DFT results

## CsAg2I3 (space group P21)
r2SCAN+rVV10 results
calculated band gap: 2.6 eV

## LiSi$_{6}$N$_{4}$ (space group Cc)
HSE results
calculated least direct gap: 2.41 eV

## Cs3NaSe (space group Pm-3m)
r2SCAN+rVV10 results
formation energy: -0.7 eV/atom

## Cs$_{18}$Ti$_{4}$O$_{17}$ (space group P-1)
HSE results
calculated band gap: 1.9 eV

## Rb$_{2}$CaInOF$_{5}$ (space group I4mm)
r²SCAN results
bulk modulus: 63 GPa

## NaMg$_{2}$AlTe$_{4}$ (space group I-42m), (101) surface plane, against: water
band alignment in G0W0 (on r2SCAN's bands) results
remark: about 0.3 eV less on a face of like energy
margin for making hydrogen at pH 7 by G0W0: 1.08 eV
limiting margin for splitting neutral water by G0W0 at the most stable face: 1.08 eV

## CsYCdS$_{3}$ (space group Cmcm)
r2SCAN+rVV10 results
formation energy: -1.7 eV/atom

## MgAl$_{3}$B$_{3}$O$_{10}$ (space group P-1)
r²SCAN results
formation energy: -3.0 eV/atom

## SrRh$_{3}$O$_{6}$ (space group P2$_{1}$/m)
r²SCAN results
formation energy: -1.4 eV/atom

## Sm$_{2}$BiSb (space group P6$_{3}$mc), no spin
r²SCAN results
formation energy: -1.2 eV/atom

## RuOsTe$_{4}$ (space group P2$_{1}$/c)
HSE results
calculated band gap: 0.6 eV

## Ca$_{2}$GdTaO$_{6}$ double perovskite
r²SCAN results
remark: the magnetic order is undecided
largest atomic moment: 6.84 μB
magnetisation: 0.61 T
lead of parallel spins over the best other order: 0.0 meV per magnetic atom

## NaLiNd7Al3O16 (space group Cm)
r²SCAN results
remark: 4f levels left out
calculated band gap: 2.9 eV

## Tl$_{2}$WO$_{4}$ (space group P-1)
r²SCAN results
volume: 18 Å³/atom

## YTc3B2 (space group P6/mmm)
r²SCAN results
formation energy: -0.3 eV/atom

## BiAuS$_{2}$ (space group Pnma)
HSE06+D3 results
formation energy: -0.2 eV/atom

## Tl$_{3}$In(PO$_{4}$)$_{4}$ (space group P2/m)
r2SCAN+rVV10 results
density: 6.04 g/cm³
energy above competing phases: 0 meV/atom
cohesive energy: 4.80 eV/atom

## scheelite-type SrMoO$_{4}$ (space group I4$_{1}$/a)
r2SCAN+rVV10 results
volume: 14 Å³/atom
expt.: volume 14.59 Å³/atom (diffraction)

## Hf$_{4}$Ge$_{2}$Si$_{4}$SbTe (space group Amm2)
r2SCAN+rVV10 results
shear modulus: 77 GPa
Young's modulus: 190 GPa

## Mn$_{2}$Fe$_{3}$AlB$_{4}$ (space group Pmmm)
r²SCAN results
shear modulus: 153 GPa
Young's modulus: 373 GPa

## Li3Pd (space group Fm-3m)
r²SCAN results
formation energy: -0.3 eV/atom

## AlTiNbO$_{6}$ (space group I4)
r²SCAN results
net magnetic moment: 0.0 μB/atom

## NbRh$_{3}$ (space group P6$_{3}$/mmc), (10-11) surface plane
r²SCAN results
surface energy: 2.6 J/m2

## LiTa$_{3}$Si$_{6}$N$_{12}$ (space group P6$_{3}$/mcm)
r²SCAN results
volume: 11 Å³/atom